r²SCAN+rVV10 with HSE06 band edges gives a vacant lanthanum site in hexagonal La3CuSnSe7 (P6_3, No. 173) a unpaired electrons (charge -2) of 1 and a unpaired electrons (charge -3) of 0.00.
r²SCAN with HSE06 band edges predicts that copper-site magnesium in triclinic Cu2WO4 (P-1, No. 2) (Wyckoff position 2i (0.22, 0.7, 0.4)) (remark: further charges may be stable) has a unpaired electrons (charge +1) of 0.00 and a unpaired electrons (charge 0) of 1.
DFT (r2SCAN) gives a neutral vacant scandium site in orthorhombic Sc3IrC4 (Immm, No. 71) (under Sc-rich growth conditions, 2a site at x = 0, y = 0, z = 0) a unrelaxed formation energy of 4.46 eV and a change of net moment of 0.0 μB.
DFT (r2SCAN) predicts that orthorhombic Gd2Mo3O12 (Pba2, No. 32) has a volume of 17 Å³/atom. Experiment gives it a volume of 17.03 Å³/atom (diffraction).
DFT (r2SCAN) predicts that a neutral vacant oxygen site in tetragonal LaYCu2O2Te2 (P4mm, No. 99) (at the O-rich extreme) has a unrelaxed formation energy of 6.75 eV and a change of net moment of 0.0 μB.
r²SCAN+rVV10 predicts that the (131) facet of orthorhombic CsCu2Br3 (Cmcm, No. 63) (top layer Cu, then Br) has a tensile surface stress averaged over directions of 0.0 N/m.
r²SCAN on a learned potential's paths gives barium vacancy (Va_Ba) diffusion in hexagonal Ba3SrTa2O9 (P6_3/mmc, No. 194) (ion charge: 2, path: the easiest) a migration barrier of 2.03 eV.
hybrid DFT (HSE06) gives the (010) facet of orthorhombic SrV2O6 (Pnma, No. 62) (top layer SrV2O6, then SrV2O6, from the bulk band edges) an electron affinity of 3.6 eV.